Computed values

According to anisotropic Eliashberg theory in r2SCAN, HfCuSiAs (space group P4/nmm) has a Tc within anisotropic Migdal-Eliashberg theory at the r2SCAN level of 0.0 K. According to the Boltzmann equation for a metal (on r2SCAN's electron-phonon coupling, with PBEsol's spin-orbit correction), Pt2S3 (space group R-3m) (remark: relaxed again to a c axis 7% longer than its try's) has an electron mean free path λ at room temperature (r2SCAN, with any SOC correction) of 5.1 nm and an intrinsic (phonon-limited) resistivity ρ_e-ph at room temperature (r²SCAN plus SOC correction, if any) of 69.96 μΩ-cm. At the Meep, on r2SCAN+rVV10 with the gap of HSE06 level, RbCu2TaTe4 (space group Ama2) shows a wire-grid extinction ratio (ER) at λ = 193 nm of 33.6 dB and a transmission of the wire grid at 193 nm of 28 %. At the isotropic Eliashberg theory in r2SCAN level, SrAgIn4 (space group Cmcm) shows a superconducting critical temperature T_c from the isotropic Eliashberg equations of 0.7 K. At the strained cells' stresses (r2SCAN+rVV10) level, Zn3TeS2 (space group Fdd2) shows a longitudinal modulus used as AMSET input of 111 GPa. At the r2SCAN, harmonic level, K5Au4Cd4 (space group I4/m) shows a one-dimensional root-mean-square displacement of gold at 298 K from r2SCAN of 0.169 angstrom. According to DFT-r2SCAN, Hf6ON2 (space group P-31m) has a crystal density of 13.34 g cm⁻³, a ΔE vs. competing phases of 26 meV per atom, a cohesive energy per atom of 7.16 eV atom⁻¹ and a N(E_F) of 0.45 per eV per atom. At the r2SCAN+rVV10 level, CaSnP (space group P4/nmm) shows a crystal density of 4.14 g cm⁻³, a ΔE vs. competing phases of -15 meV per atom, a cohesive energy per atom of 3.94 eV atom⁻¹ and a N(E_F) of 0.23 per eV per atom. According to DFT-r2SCAN, silver subfluoride (Ag2F) has a shear elastic modulus of 22 GPa and an E of 61 GPa. At the Boltzmann equation in PET-MAD, on a structure that the potential relaxed and DFT didn't level, Zn2TaN3 (space group Cmc2_1) (temperature: 300) shows a κ_C/(κ_P + κ_C) at room temperature (phonon BTE, ML potential) of 0.66 %, a 4-phonon scattering normalised by total scattering for heat-transporting modes at room temperature (phonon Boltzmann equation, MLFF) of 5.7 %, a MLIP-BTE mean free path Λ_50 at 50% thermal conductivity accumulation at room temperature of 151.3 nm, an a-axis lattice thermal conductivity at room temperature (BTE, machine-learned potential) of 25.98 W/mK, a κ_ph,b (300 K, MLIP + BTE) of 29.22 W/mK and a c-axis lattice thermal conductivity at room temperature from the Boltzmann transport equation with a machine-learned potential of 31.25 W/mK. According to the Boltzmann equation for a metal (on r2SCAN's electron-phonon coupling, with PBEsol's spin-orbit correction), ScPtCu2 (space group I4/mmm) (spin-orbit: if heavy) has an intrinsic (phonon-limited) resistivity ρ_e-ph at room temperature (r²SCAN plus SOC correction, if any) of 10.97 μΩ-cm, a r2SCAN electron-phonon resistivity at room temperature in the lowest-resistivity direction, including any SOC correction of 9.95 μΩ-cm, a ratio of worst-direction to best-direction resistivity in r2SCAN, after any SOC correction of 1.39, an electron mean free path λ at room temperature (r2SCAN, with any SOC correction) of 13.5 nm, an electron transport relaxation time τ_tr at room temperature (Drude model, r2SCAN, incl. any SOC correction) of 17.8 fs and an electrical resistivity of a square nanowire 8 nm wide at room temperature (r2SCAN, with any SOC correction) of 18.5 μΩ-cm. According to DFT-r2SCAN, Cu2MoO5 (space group C2/m) has a calculated Kane energy at the minimum direct band gap of 0.04 eV. According to DFT-r2SCAN, Zn5OS4 (space group I-4m2) has a κ_L along a at room temperature (BTE, r2SCAN) of 17.36 W/mK, a b-axis lattice thermal conductivity at room temperature from the Boltzmann transport equation with r2SCAN of 17.36 W/mK, a c-axis κ_lat at room temperature from first-principles Boltzmann transport (r²SCAN) of 13.72 W/mK, a MFP below which phonons contribute 50% of κ_lat at room temperature (r²SCAN, BTE) of 195.3 nm, a mean κ_lat at room temperature with no phonon–isotope scattering (r2SCAN phonon BTE) of 16.81 W/mK and a proportion of heat-carrying phonon scattering due to four-phonon interactions in an r2SCAN BTE calculation at room temperature of 14.3 %. At the DFT-r2SCAN level, WFeSi (space group F-43m) shows a calculated VBM–CBM gap of 0.17 eV. According to strained cells' levels (r2SCAN, without spin-orbit coupling), CaPb3Te4 (space group R-3m) (temperature: 600, bands: hse06, carriers: holes, doping: 19) has a valence-band deformation potential of 2.7 eV. According to DFT-HSE06, LiTl(CN)4 (space group P-43m) has a formation enthalpy of 0.57 eV atom⁻¹. According to DFT-HSE06, K2HgO2 (space group I4/mmm) has a maximum directional lattice thermal conductivity κ_lat at room temperature (BTE with HSE06 force constants) of 3.17 W/mK. According to DFT-r2SCAN, Zn2WO4 (space group C2/c) has a bulk modulus B of 92 GPa. At the DFT-r2SCAN level, NdCoSi (space group P4/nmm) shows a crystal density of 6.72 g cm⁻³, a ΔE vs. competing phases of -59 meV per atom and a N(E_F) of 0.32 per eV per atom. At the DFT-r2SCAN level, Ca5Ga3 (space group I4/mcm) (remark: the magnetic order is undecided) shows a net magnetic moment μ of 0.02 μB/atom. According to derived from AMSET without the carriers' screening of phonons (r2SCAN's bands fitted to HSE06's, with spin-orbit coupling), and from the phonons' Boltzmann equation (r2SCAN), Cu2Ga2SeS3 (space group C2) has a maximum p-type thermoelectric figure of merit at 900 K (κ_L scaled from 300 K) of 0.65. As measured, Ga2AlN3 (alloy, P63mc) has a band gap of 4.09 eV (film, photoluminescence peak). At the DFT-HSE06 level, Ga2AlN3 (space group Cmc2_1) shows a calculated minimum direct band gap of 4.02 eV and a calculated band gap with SOC of 4.01 eV. According to r2SCAN+U, K4CuTeO6 (space group P-1) (remark: the magnetic order is undecided) has a net magnetic moment μ of 0.00 μB/atom. At the DFT-r2SCAN level, BaZnSbF (space group P4/nmm) shows a shear elastic modulus of 20 GPa and an E of 52 GPa.